{"compound": "Na3SeO4F", "space_group": "I4/mcm", "method": "PBEsol", "mean electron effective mass [electron masses]": 0.57}
{"compound": "rutile copper difluoride", "space_group": "#136", "method": "LDA", "remark": "not the ground state", "volume [Å³ per atom]": 10.6, "experiment": "CuF2 (P21/c): volume = 11.45 Å³/atom (diffraction)"}
{"compound": "CuV2O6", "space_group": "Amm2", "method": "PBEsol", "remark": "doubtful", "hole mass (harmonic mean over directions) [m_e]": 3.196}
{"compound": "VGe2", "space_group": "P6222", "method": "MS-PBEl", "density of states within about 0.2 eV of the Fermi level [states/eV per atom]": 0.619, "energy relative to the MoSi2 type structure [meV/atom]": -30.01}